CuNbTe2 [P2_1/m] by hybrid DFT (HSE06) → calculated band gap E_g 0.00 eV
Nb6IrGa [Pm-3] by DFT (r2SCAN) → calculated band gap E_g 0.00 eV
In8As7P [F-43m] by hybrid DFT (HSE06) → calculated band gap E_g 0.46 eV
Zr2AuZn16 [R3m] by DFT (r2SCAN) → calculated band gap E_g 0.00 eV
YBiTe3 [R-3m] by hybrid DFT (HSE06) → calculated band gap E_g 1.40 eV
Al8C3N4 [R-3m] by hybrid DFT (HSE06) → calculated band gap E_g 0.00 eV
Sr2NdRuO6 [C2/m] by hybrid DFT (HSE06) (remark: 4f levels left out) → calculated band gap E_g 2.46 eV
Ag8InGa7O16 [P1] by r²SCANh → calculated band gap E_g 1.39 eV
Bi2SnTe4 [R-3m] by vdW-DF-cx (remark: without spin-orbit coupling) → calculated band gap E_g 0.32 eV
Li2Mg3Si2 [R-3m] by hybrid DFT (HSE06) → calculated band gap E_g 0.00 eV
Mg2ZnBN3 [P6_3/mmc] by hybrid DFT (HSE06) → calculated band gap E_g 2.08 eV
strontium thiogallate [Fddd] by hybrid DFT (HSE06) → calculated band gap E_g 3.98 eV; vs lab value: band gap = 4.4 eV (orthorhombic)
HfZn15Sn16Sb16P16 [P1] by r²SCAN+rVV10 → calculated band gap E_g 0.00 eV
Na4HgSe3 [Cc] by r²SCAN+rVV10 → calculated band gap E_g 1.64 eV
Zn2MnTa2O8 [C2/c] by DFT (r2SCAN) → calculated band gap E_g 2.58 eV
Y3ONS2 [C2/m] by hybrid DFT (HSE06) → calculated band gap E_g 3.26 eV
Ag2InGaTe4 [I-4] by DD-RSH-CAM with spin-orbit coupling → calculated band gap E_g 1.17 eV; vs lab value: AgGa0.5In0.5Te2 (alloy, I-42d): band gap = 1.16 eV (film, 295 K, optical absorption edge)
Cu2InBSe4 [I-42m] by hybrid DFT (HSE06) → calculated band gap E_g 0.81 eV
LaMoO5 [P21/c] by hybrid DFT (HSE06) → calculated band gap E_g 3.73 eV
BaZrTeO6 [P-31c] by hybrid DFT (HSE06) → calculated band gap E_g 4.66 eV
InGeTe3 [P-31m] by hybrid DFT (HSE06) → calculated band gap E_g 0.79 eV
AgCdGaTe3 [C2221] by G0W0 with spin-orbit coupling → calculated band gap E_g 1.06 eV
lead(II) sulfide [Cmcm] by r²SCAN+rVV10 → calculated band gap E_g 1.33 eV; vs lab value: PbS (Fm-3m): band gap = 0.41 eV (powder, diffuse reflectance)
N2S3O5 [P2_1/c] by hybrid DFT (HSE06) → calculated band gap E_g 4.02 eV
scheelite gadolinium niobate by DFT (r2SCAN) → calculated band gap E_g 4.41 eV; vs lab value: GdNbO4 (C2/c): optical gap = 4.93 eV (from a fit that allows for excitons, at an unstated temperature, by diffuse reflectance, on a powder)
SbSe2 [C2/m] by hybrid DFT (HSE06) → calculated band gap E_g 1.08 eV
Zn3BeTe4 [I-42m] by DFT (r2SCAN) → calculated band gap E_g 2.28 eV
SrPbBr2F2 [P4mm] by hybrid DFT (HSE06) → calculated band gap E_g 4.31 eV
Ba8Sr2PdAu3O16 [P-4m2] by hybrid DFT (HSE06) → calculated band gap E_g 1.39 eV
petzite Ag3AuTe2 by hybrid DFT (HSE06) → calculated band gap E_g 0.53 eV; vs lab value: band gap = 0.58 eV (cubic petzite, powder, 300 K, UV-Vis-NIR diffuse reflectance)
thallium metal [Fm-3m], nonmagnetic calculation by r²SCAN+rVV10 → calculated band gap E_g 0.00 eV; vs lab value: Tl (P63/mmc): band gap = 0 eV (a metal, no gap)
Ta3Si2N [P4_132] by DFT (r2SCAN) → calculated band gap E_g 0.00 eV